Simulation summary

formula & space group & functional & result & experiment \\
\hline
B$_{3}$H$_{3}$O$_{7}$Zn & No. 14 & r2SCAN shifted to the HSE06 gap & long-wavelength refractive index 1.58; optical dielectric constant 2.50; refractive index n (λ = 589 nm) 1.59; birefringence in the long-wavelength limit 0.027; optical anisotropy Δn (589 nm) 0.027; ν$_{d}$ 87 & - \\
RbIBr4 & C2/c & r2SCAN+rVV10 shifted to the HSE06 gap & long-wavelength refractive index 2.29; optical dielectric constant 5.26; refractive index n (λ = 589 nm) 2.55; birefringence in the long-wavelength limit 0.444; optical anisotropy Δn (589 nm) 0.582; ν$_{d}$ 5.8 & - \\
Gd$_{2}$O$_{5}$Re & No. 87 & r2SCAN shifted to the HSE06 gap & long-wavelength refractive index 2.36; optical dielectric constant 5.55; refractive index n (λ = 589 nm) 2.56; birefringence in the long-wavelength limit 0.190; optical anisotropy Δn (589 nm) 0.163; direct absorption onset at α = 1 μm⁻¹ 2.13 eV & - \\
SrLaAlO4 & I4mm & r2SCAN shifted to the HSE06 gap & long-wavelength refractive index 1.94; optical dielectric constant 3.77; refractive index n (λ = 589 nm) 1.97; birefringence in the long-wavelength limit 0.027; optical anisotropy Δn (589 nm) 0.028; ν$_{d}$ 46 & SrLaAlO4 (alloy, I4/mmm): refractive index = 1.996 (along c, ellipsometry at 488 nm); SrLaAlO4 (tetragonal, I4/mmm): electronic permittivity = 4.2 (along c, infrared reflectance) \\
O$_{7}$PTi$_{2}$V & No. 1 & r2SCAN+U shifted to the HSE06 gap & long-wavelength refractive index 2.04; optical dielectric constant 4.16; refractive index n (λ = 589 nm) 2.53; birefringence in the long-wavelength limit 0.172; optical anisotropy Δn (589 nm) 0.855; direct absorption onset at α = 1 μm⁻¹ 2.06 eV & - \\
Ag$_{2}$I$_{4}$KTl & No. 23 & r2SCAN shifted to the HSE06 gap+SOC & long-wavelength refractive index 2.21; optical dielectric constant 4.89; refractive index n (λ = 589 nm) 2.36; birefringence in the long-wavelength limit 0.164; optical anisotropy Δn (589 nm) 0.187; direct absorption onset at α = 1 μm⁻¹ 3.09 eV & - \\
Cr$_{2}$H$_{6}$In$_{3}$O$_{14}$Rb & No. 166 & r2SCAN shifted to the HSE06 gap & long-wavelength refractive index 1.86; optical dielectric constant 3.45; refractive index n (λ = 589 nm) 1.91; birefringence in the long-wavelength limit 0.040; optical anisotropy Δn (589 nm) 0.046; ν$_{d}$ 20 & - \\
Cl$_{8}$Pb$_{2}$RbV & No. 10 & r2SCAN+U+rVV10 shifted to the HSE06 gap & long-wavelength refractive index 1.89; optical dielectric constant 3.56; refractive index n (λ = 589 nm) 1.94; birefringence in the long-wavelength limit 0.041; optical anisotropy Δn (589 nm) 0.043; ν$_{d}$ 20 & - \\
ClHZn & No. 14 & r2SCAN+rVV10 shifted to the HSE06 gap & long-wavelength refractive index 1.81; optical dielectric constant 3.29; refractive index n (λ = 589 nm) 1.85; birefringence in the long-wavelength limit 0.026; optical anisotropy Δn (589 nm) 0.031; ν$_{d}$ 34 & - \\
GdYCu2O4 & P-3m1 & r2SCAN shifted to the HSE06 gap & long-wavelength refractive index 2.08; optical dielectric constant 4.31; refractive index n (λ = 589 nm) 2.16; birefringence in the long-wavelength limit 0.137; optical anisotropy Δn (589 nm) 0.177; ν$_{d}$ 16 & - \\
Cl$_{3}$Cs$_{2}$K$_{5}$O$_{2}$ & No. 139 & r2SCAN+rVV10 shifted to the HSE06 gap & long-wavelength refractive index 1.62; optical dielectric constant 2.63; refractive index n (λ = 589 nm) 1.66; birefringence in the long-wavelength limit 0.083; optical anisotropy Δn (589 nm) 0.111; direct absorption onset at α = 1 μm⁻¹ 2.61 eV & - \\
Cr$_{4}$K$_{8}$N$_{2}$O$_{24}$U & No. 2 & r2SCAN shifted to the HSE06 gap & long-wavelength refractive index 1.78; optical dielectric constant 3.18; refractive index n (λ = 589 nm) 1.83; birefringence in the long-wavelength limit 0.064; optical anisotropy Δn (589 nm) 0.067; ν$_{d}$ 25 & - \\